| Crystal | Symmetry | Case | lab value | Method | Remark | Result |
|---|---|---|---|---|---|---|
| CuPt-ordered AlAs2Ga | - | (11-20)-oriented surface, 6.0 Å thick | - | GGA-PBE | - | VBM depth below vacuum 5.14 eV |
| BiGeScTe4 | R3m | - | - | MACE-MPA-0 (machine-learned potential) | doubtful: it includes the strain energy of another functional's geometry | ΔEf -0.54 eV/atom |
| Cu2STe | P4mm | - | - | r²SCAN | - | N(E) within ~0.2 eV of EF 0.579 states/eV per atom; Fermi-surface average of vF 4.586 10⁵ m/s |
| MnRh2O4 | Fd-3m | neutral Mn vacancy, 28-atom cell, from the pure elements | - | GGA-PBEsol | - | E_f 2.10 eV |
| BiSb3Se2Te4 | Pm | - | - | MACE-MPA-0+D3(BJ) (machine-learned potential) | without LO-TO splitting | top zone-centre optical mode 179 cm⁻¹ |
| SnCa2ZnHf4O12 | Immm | - | - | GGA-PBE | doubtful: it includes the strain energy of another functional's geometry | ΔEf -2.97 eV/atom |
| Ag2Th | P6/mmm | (11-20)-oriented surface, 9.6 Å thick | - | r²SCAN | - | N(E) within ~0.2 eV of EF 0.960 states/eV per atom |
| ScNbS2Se2 | P3m1 | As substituting for Se (next to 3 Nb), 1 in 8 | - | GGA-PBE | - | N(E) within ~0.4 eV of EF 0.578 states/eV per atom |
| NbWMo2S8 | P3m1 | Bi substituting for Mo (site 2 of 2), 1 in 6 | - | DFT-LDA | - | N(E) within ~0.4 eV of EF 0.281 states/eV per atom |
| ClOV | Pmmn | 2D sheet, number of layers: 1 | - | DFT-LDA | - | N(E) within ~0.2 eV of EF 0.854 states/eV per atom; spin polarisation in the vicinity of the Fermi level 100 %; maximum atom-resolved spin moment 2.102 μ_B |
| zincblende SeZn | F-43m | (110)-oriented surface, 8.0 Å thick | bulk SeZn (F-43m): band gap 2.67 eV (300 K, direct) | PBE0@PBE | - | calculated direct band gap 3.638 eV |
| In3AlGa2S3Se3 | Cm | - | - | PBE+D3(BJ) | - | direction-averaged hole mass mh (harmonic mean) 0.280 mₑ; mixing enthalpy with respect to P3m1 InGaSSe and P3m1 InAlSSe -2.350 meV per atom |
| Ge3N4 | I-43d | - | - | GGA-PBE | - | atomic volume 11.6 A^3/atom |
| As2Ga2In3P3 | Cm | - | - | GGA-PBE | - | calculated direct band gap 0.167 eV |
| Al9Ta2Ti | C2/m | - | - | GGA-PBEsol | - | N(E) within ~0.4 eV of EF 0.262 states/eV per atom |
| corundum-type In2O3 | - | Vac(O)^0 center, 30-atom host supercell | - | GGA-PBE | - | mean radial shift ⟨Δr⟩ of the defect's first neighbours (negative if inward) -0.059 angstrom; displacement d_max of the most displaced host atom 0.219 angstrom |
| rhombohedral Cl3Cr | - | - | ordered moment 2.86 μB (for Cr, at 5.5 K, by neutron diffraction, on a single crystal) | r2SCAN+rVV10 | - | direction-averaged hole mass mh (harmonic mean) 2.734 mₑ; maximum atom-resolved spin moment 2.953 μ_B |
| Cd2Hg3Se2Te3 | Imm2 | - | - | Stillinger-Weber (force field) | - | lowest optical-branch frequency at the BZ center (negative for an imaginary mode) 34.72 cm⁻¹ |
| Br6OsRb2 | Fm-3m | - | - | GGA-PBEsol | - | total magnetic moment per atom 0.22 μB/atom |
| Al2GaIn9Se12 | P31m | - | - | vdW-DF2 | doubtful: it includes the strain energy of another functional's geometry | mixing enthalpy with respect to P3m1 In3GaSe4 and P3m1 In3AlSe4 -3.339 meV per atom |
| B8MoW3 | P3m1 | Vac(Mo)^0 center, 48-atom host supercell | - | optB88-vdW | - | N(E) within ~0.4 eV of EF 0.271 states/eV per atom |
| In2SSe | R3m | - | - | r2SCAN+rVV10 | - | calculated direct band gap 0.883 eV |
| Mo2N4TaW | P-6m2 | W(Mo)^0 center, vs. pure elements, 32 atoms/cell | - | GGA-PBEsol | - | E_f 0.48 eV |
| InSb | - | (110) surface slab, roughly 9 Å in thickness, outermost Sb sites occupied by As | - | HSE06@PBE | - | calculated electronic band gap 1.08 eV |